Simulation summary

Q: What does PET-MAD-S 1.6 (machine-learned potential) give for InGa2PSb2 [P3m1]?
A: The formation energy from the elements is -0.21 eV atom⁻¹.

Task: estimate the DFT (PBEsol) result for SnSi3Ge4 [P3m1] (under an applied pressure of 0.5 GPa).
Answer: cell volume per atom 22.8 A^3/atom

Q: What does DFT (PBEsol) give for TaNi5 [P-62m] (under uniaxial strain of -1.5% in the [0001] direction)?
A: The frequency of the lowest Γ-point optical mode (negative values denote imaginary frequencies) is 148.3 cm^-1.

Q: What does r2SCAN meta-GGA give for Ca4N2ClI [P-6m2]?
A: The directionally averaged hole effective mass (harmonic mean) is 0.796 m_0.

Q: What does r2SCAN meta-GGA give for SrMgAg2Ga2 [P-3m1]?
A: The formation energy from the elements is -0.33 eV atom⁻¹.

Q: What does PET-MAD-S 1.6 (machine-learned potential) give for HfNb2Mo3 [Amm2]?
A: The formation energy from the elements is -0.03 eV atom⁻¹.

Task: estimate the AM05 result for MoPd3 [Pmmn].
Answer: DOS near EF (about ±0.2 eV) 0.745 states/eV per atom

Task: estimate the OFR2 result for rock-salt AlSb [Fm-3m].
Answer: cell volume per atom 23.1 A^3/atom
Measurements on AlSb (F-43m) find a volume of 28.86 Å³/atom (diffraction).

Q: What does DFT-LDA give for GaBNAs [P-6m2] (biaxial ε∥ = -0.5%, (0001) plane)?
A: The cell volume per atom is 15.4 A^3/atom.

Q: What does r2SCAN meta-GGA give for Zn4SSe3 [Cm] (-0.5% biaxial strain in the (001) plane)?
A: The theoretical band gap is 1.98 eV.

Q: What does HISS give for Ag2CuAl [P2/m]?
A: The theoretical band gap is 0.00 eV.

Task: estimate the HSE06 hybrid DFT result for Sr2CdO2Br2 [C2/m].
Answer: theoretical band gap 4.46 eV

Q: What does HSE06 hybrid DFT give for InGa2NAs2 [Imm2] (applied [100]–[001] shear of +1.12%)?
A: The strain energy is 0.445 meV atom⁻¹ and the shearing stress is 0.636 GPa.

Task: estimate the vdW-DF3-opt2 result for CsNaZn2Sb2 [P-3m1].
Answer: directionally averaged hole effective mass (harmonic mean) 0.088 m_0

Task: estimate the HSE06 hybrid DFT result for CdZnS2 [R3m] (under uniaxial strain of -2.4% in the [0001] direction).
Answer: theoretical band gap 2.53 eV

Task: estimate the HSE06 hybrid DFT result for L10 AuCu.
Answer: cell volume per atom 14.8 A^3/atom
As measured, it has a volume of 14.39 Å³/atom (diffraction).

Task: estimate the rev-vdW-DF2 result for NbSi [Cmcm].
Answer: theoretical band gap 0.00 eV

Q: What does LC-ωPBE+SOC give for chalcopyrite copper gallium telluride?
A: The theoretical lowest direct band-gap energy E_dir is 5.245 eV.
In the lab, it shows a band gap of 1.24 eV (at about 300 K).

Task: estimate the HSE06 hybrid DFT result for La2GaFeO6 [R-3] (remark: not the ground state).
Answer: maximum site-projected spin moment 4.151 μ_B

Task: estimate the PBEsol+D3 result for LuAl2Si2 [P-3m1] (biaxial ε∥ = -0.8%, (0001) plane).
Answer: DOS near EF (about ±0.2 eV) 0.296 states/eV per atom, strain energy 1.365 meV atom⁻¹ and average in-plane stress (tensile positive) -1.325 GPa

Task: estimate the HSEsol result for NaBi2TaO6 [R3].
Answer: theoretical lowest direct band-gap energy E_dir 4.298 eV

Q: What does SevenNet-0+D3(BJ) (machine-learned potential) give for CaZnOS [P63mc]?
A: The formation energy from the elements is -1.98 eV atom⁻¹.

Task: estimate the PET-MAD-S 1.6 (machine-learned potential) result for In2Al4N3As3 [P3m1].
Answer: c44 36.76 GPa, Poisson's ratio νH in the Hill approximation 0.316, longitudinal wave speed cL in a polycrystal 5.575 km/s, S-wave velocity of the polycrystalline material 2.890 km/s and Debye temperature derived from elastic moduli 369.2 K

Q: What does DFT (PBEsol) give for KAuICl [R3m]?
A: The directionally averaged hole effective mass (harmonic mean) is 1.501 m_0, the c11 is 8.51 GPa, the c12 is 6.79 GPa, the c13 is 8.48 GPa and the c33 is 21.38 GPa.

Task: estimate the HSE06 hybrid DFT result for SrLaRu [Cmcm] (remark: without LO-TO splitting).
Answer: top zone-centre optical mode 128 cm^-1

Q: What does DFT (PBEsol) give for Zr2ZnAl [Pmmm]?
A: The cell volume per atom is 18.3 A^3/atom.

Q: What does r2SCAN meta-GGA give for GeSi5 [I-4m2] (under uniaxial strain of -2% in the [110] direction) (remark: without LO-TO splitting)?
A: The top zone-centre optical mode is 510 cm^-1.

Q: What does PBEsol0 give for Ba4N2FCl [R-3m]?
A: The frequency of the lowest Γ-point optical mode (negative values denote imaginary frequencies) is 27.95 cm^-1.

Task: estimate the PBEsol+D3 result for CaTlO6I [P312].
Answer: frequency of the lowest Γ-point optical mode (negative values denote imaginary frequencies) 37.98 cm^-1

Q: What does r2SCAN meta-GGA give for magnesium telluride [F-43m]?
A: The isotropic shear modulus μ (Hill approximation) is 13.75 GPa, the polycrystalline Young's modulus (Hill) is 36.79 GPa, the c11 is 48.72 GPa, the c12 is 32.22 GPa and the c44 is 19.37 GPa.

Task: estimate the HSE06 hybrid DFT result for CoPt8 [I4/mmm] (+0.75% biaxial strain in the (001) plane).
Answer: cell volume per atom 15.0 A^3/atom

Q: What does DFT (PBEsol) give for Ca2PdNiZn [Imm2]?
A: The formation energy from the elements is -0.44 eV atom⁻¹.